Crystal & Space group & System & Functional & Remark & net magnetization [μB/atom] & measured \\
\hline
MnNiPt$_2$O$_6$ & Pbam & - & r2SCAN & - & 0.0 & - \\
SrBaRu2O6 & Fm-3m & -4.5% biaxial strain in the (001) plane, other dimensions held & AM05 & doubtful & 0.0 & - \\
bcc Fe & - & - & PBEsol & - & 2.1 & saturation moment per atom = 2.217 μB \\
VAlO$_3$ & R-3 & -4.5% biaxial strain in the (0001) plane, other dimensions held & optB86b-vdW & - & 0.2 & - \\
Li$_4$VReO$_6$ & C2/c & - & r2SCAN & - & 0.3 & - \\
Cu$_2$CoSnSe$_4$ & C2 & +2% biaxial strain in the (001) plane & PBEsol & - & 0.0 & - \\
ScAu2FeO4 & C2/m & - & r2SCAN & - & 0.0 & - \\
Fe$_3$CoNi$_8$ & P2/m & - & LDA & - & 1.2 & - \\
Na2MnCl4 & Pbam & spins alternating (010) planes & RPBE & - & 0.0 & - \\
TiV$_2$NbO$_8$ & C2/m & +1.6% biaxial strain in the (010) plane & PBE & - & 0.2 & - \\
B2 MnAu & Pm-3m & -3% biaxial strain in the (111) plane & PBE & - & 0.0 & - \\
Fe$_3$Pt$_2$Mn$_3$ & P-4m2 & - & PBE & not the ground state & 2.4 & - \\
La$_2$FeTiO$_6$ & P4/mmm & at 6 GPa & PBE & - & 0.3 & - \\
VNbO$_4$ & P-4m2 & on the lattice of LuNbO4 & WC & - & 0.3 & - \\
Co$_3$RuSiGe & Pm & - & PBE & - & 0.1 & - \\
SiMoTa$_2$O$_8$ & P-4m2 & - & PBEsol & - & 0.2 & - \\
TaCrMoC$_3$ & P3m1 & +2% biaxial strain in the (0001) plane & PBE & - & 0.3 & - \\
H$_{12}$CuSnN$_2$O$_6$ & P-1 & +1.5% biaxial strain in the (100) plane & PBEsol+D3(BJ) & - & 0.0 & - \\
CdI2-type FeBr$_2$ & - & +1% uniaxial strain along [11-20] & r2SCAN+rVV10 & - & 1.3 & unstrained FeBr2 (P-3m1): saturation moment per atom = 1.416 μB (in a saturating field, 4.2 K, magnetization above the metamagnetic transition at 3.15 T) \\
Pb$_2$FeTaO$_6$ & P4/mmm & - & RPBE & - & 0.4 & - \\
SrFe$_2$Si$_2$O$_8$ & P-3 & - & PBE+U & - & 0.0 & - \\
RuPtPdNi & Pmmm & on the lattice of FePtPdNi & RPBE & - & 0.0 & - \\
Co$_4$NiAl$_5$ & P4/m & -3.6% biaxial strain in the (001) plane & TPSS & - & 0.1 & - \\
La2MnScO6 & P4/mmm & at 3 GPa & PBEsol & - & 0.3 & - \\